Computed values

Calculations on NaCr2F6 (No. 15) with r²SCAN yield a volume of 12 Å³/atom.
Calculations on WTc3 (No. 194) with r²SCAN yield a volume of 15 Å³/atom.
Calculations on CeBi2O4Se (No. 123) with r²SCAN+rVV10 yield a volume of 16 Å³/atom.
Calculations on Ti2SeS5 (No. 6) with HSE yield a volume of 21 Å³/atom.
Calculations on AlSiTe3 (No. 162) with HSEsol yield a volume of 29 Å³/atom.
With r²SCAN, we obtain for SrCa2MnN3 (P21/m) a volume of 17 Å³/atom.
In the lab, LiF (Fm-3m) shows a volume of 8.17 Å³/atom (diffraction). Calculations on LiF (Fm-3m) with HSE yield a volume of 8 Å³/atom.
With r²SCAN, we obtain for Bi2ScO4Cl (No. 123) (ISPIN = 1) a volume of 16 Å³/atom.
Calculations on NaCo2S2 (P-3m1) with r²SCAN yield a volume of 17 Å³/atom.
Calculations on V5Co2B12 (Immm) with GGA-PBE yield a volume of 8 Å³/atom.
Calculations on ZrFeRh2 (Fm-3m) with r²SCAN yield a volume of 15 Å³/atom.
With r²SCAN+U, we obtain for Li2NiFe2O5 (No. 63) a volume of 9 Å³/atom.
With r²SCAN, we obtain for VWRe2B4 (No. 25) a volume of 10 Å³/atom.
Calculations on BaOs2O6 (No. 12) with r²SCAN yield a volume of 15 Å³/atom.
Calculations on Cs3K5O4 (Cm) (no spin) with r²SCAN yield a volume of 26 Å³/atom.
In the lab, Cr2O3 (R-3c) shows a volume of 9.64 Å³/atom (diffraction). Calculations on alpha-Cr2O3 with r²SCAN+U yield a volume of 10 Å³/atom.